DFT results

PBEsol run on ZnPb2SnS4 (C2/m, no. 12) finished: elastic Debye temperature θD = 184.0 K
PET-OMat-S (machine-learned potential) run on MnZn2 (P4/mmm, no. 123) (remark: not the ground state) finished: polycrystalline shear modulus in the Voigt-Reuss-Hill approximation = 29.29 GPa, Hill-averaged Young's modulus = 76.05 GPa, elastic constant C11 = 121.1 GPa, elastic constant C12 = -5.95 GPa, elastic constant C13 = 58.99 GPa, elastic constant C33 = 146.8 GPa
PBEsol run on YNi4Cd (F-43m, no. 216) finished: volume = 13.8 Å3/atom
PBEsol run on LiTiCoSn (F-43m, no. 216) finished: ΔHf = -0.47 eV/atom
r2SCAN run on PtCo3Al4 (P4/mmm, no. 123) finished: elastic constant C33 = 287.8 GPa, elastic constant C44 = 129.7 GPa, Hill-averaged Poisson ratio = 0.253, longitudinal sound speed in the polycrystalline material = 6.600 km/s, polycrystalline shear wave velocity = 3.793 km/s, elastic Debye temperature θD = 547.4 K
r2SCAN+rVV10 run on Ti2SnS3Se3 (P3m1, no. 156) finished: DOS within ~0.2 eV of EF = 0.137 states/eV per atom
SG4 run on C14H4O12 (P-1, no. 2) finished: mh* (harmonic average over directions) = 1.870 m₀
PBEsol run on Sr2CoO3Cl (P4/nmm, no. 129), (100)-layered antiferromagnetic order finished: DOS within ~0.4 eV of EF = 0.563 states/eV per atom, maximum local spin moment = 1.899 μ_B, ΔE vs. the FM-initialized calculation = -1.20 meV per Co atom [experimental value: Sr2CoO3Cl (P4/nmm): ordered moment 2.82 μB (for Co, at 3 K, by neutron diffraction, on a powder)]